{"formula": "Lu₂MnNi₂", "sg": "#71", "xc": "r2SCAN", "magnetic moment [μB/atom]": 0.8}
{"formula": "MgZnC", "sg": "#216", "case": "m/n superlattice, m = 1, n = 1", "xc": "PBEsol+D3", "incompressibility [GPa]": 133}
{"formula": "ordered Pd₂AgZn₀.₅Hg₀.₅", "sg": "#123", "case": "m/n superlattice, m = 1, n = 1", "xc": "r2SCAN", "cell volume per atom [A^3/atom]": 16}
{"formula": "Sr2Zn2In4SnPb", "sg": "P4mm", "case": "2 + 2 superlattice", "xc": "HSE06", "remark": "doubtful: the k-mesh, or the interpolation on it, may be too coarse", "mean density of states in a window of roughly ±0.4 eV centred on EF [states/eV per atom]": 0.231}
{"formula": "PtAg₃", "sg": "#221", "xc": "HSE06", "remark": "doubtful", "mean density of states in a window of roughly ±0.4 eV centred on EF [states/eV per atom]": 0.214}
{"formula": "Ti₂Si", "sg": "#129", "xc": "rSCAN", "mean density of states in a window of roughly ±0.4 eV centred on EF [states/eV per atom]": 0.831}
{"formula": "VCrPt2", "sg": "P4/mmm", "case": "1 + 1 superlattice", "xc": "optB86b-vdW", "formation energy per atom [eV atom⁻¹]": -0.3}
{"formula": "CoCu₂Ni₂", "sg": "#107", "xc": "MACE-MPA-0 (machine-learned potential)", "cell volume per atom [A^3/atom]": 11}
{"formula": "SmBiO₂Br₂", "sg": "#99", "case": "m/n superlattice, m = 1, n = 1", "xc": "rev-vdW-DF2+SOC", "magnetic moment [μB/atom]": 0.8}
{"formula": "TaIrP", "sg": "#62", "xc": "r2SCAN", "mean density of states in a window of roughly ±0.4 eV centred on EF [states/eV per atom]": 0.621}
{"formula": "Ba₂SbSnP", "sg": "#11", "xc": "r2SCAN", "cell volume per atom [A^3/atom]": 38}
{"formula": "Ag2AlGaO4", "sg": "R-3m", "case": "2 + 2 superlattice", "xc": "MACE-MPA-0 (machine-learned potential)", "cell volume per atom [A^3/atom]": 12}
{"formula": "MnCdSe₂", "sg": "#187", "case": "m/n superlattice, m = 4, n = 4", "xc": "r2SCAN", "remark": "not the ground state", "magnetic moment [μB/atom]": 1.2}
{"formula": "ZrSnS2Se2", "sg": "Cc", "xc": "rVV10", "remark": "doubtful: it includes the strain energy of another functional's geometry", "formation energy per atom [eV atom⁻¹]": -0.9}
{"formula": "IrGe", "sg": "#62", "xc": "optB86b-vdW", "reflectance (589 nm) [%]": 45.01, "extinction coefficient k at 589 nm": 2.318, "optical constant n at 193 nm": 2.124, "extinction coefficient k at 193 nm": 2.727}
{"formula": "ordered YSn₀.₅Ge₀.₅", "sg": "#12", "case": "m/n superlattice, m = 4, n = 4", "xc": "r2SCAN", "density [g/cm3]": 6.102, "⟨dNN⟩ [Å]": 2.903, "unit-cell parameter a [Å]": 11.10, "lattice parameter b [Å]": 4.385, "cell length c [Å]": 16.51, "conventional unit-cell parameter β [degrees]": 90.14}
{"formula": "LiSmTeSe", "sg": "R-3m", "case": "2 + 2 superlattice", "xc": "PBEsol", "magnetic moment [μB/atom]": 1.3}
{"formula": "BaLi₂O₂", "sg": "#141", "xc": "PBEsol+D3", "calculated band gap [eV]": 2.7}
{"formula": "Ba₂PtAu", "sg": "#160", "xc": "rVV10", "remark": "doubtful: it includes the strain energy of another functional's geometry", "formation energy per atom [eV atom⁻¹]": -0.6}
{"formula": "wurtzite InP", "sg": "P63mc", "xc": "PBEsol", "cell volume per atom [A^3/atom]": 25, "observed": "InP (F-43m): volume = 25.27 Å³/atom (diffraction)"}
{"formula": "CoPdNi6Ge4", "sg": "P4mm", "case": "1 + 1 superlattice", "xc": "PBEsol", "cell volume per atom [A^3/atom]": 12}
{"formula": "Mn₄FeCoGe₂", "sg": "#115", "case": "m/n superlattice, m = 1, n = 1", "xc": "r2SCAN", "remark": "doubtful: the run may have ended in a false, metastable or unconverged electronic or spin state", "magnetic moment [μB/atom]": 2.1}
{"formula": "ordered Hf₁.₅Zr₁.₅Ru₂Ir", "sg": "#51", "case": "m/n superlattice, m = 2, n = 2", "xc": "v2-sregTM", "mean density of states in a window of roughly ±0.4 eV centred on EF [states/eV per atom]": 0.505}
{"formula": "BaCu3Si", "sg": "P4/nmm", "xc": "PBEsol", "mean density of states in a window of roughly ±0.4 eV centred on EF [states/eV per atom]": 0.473}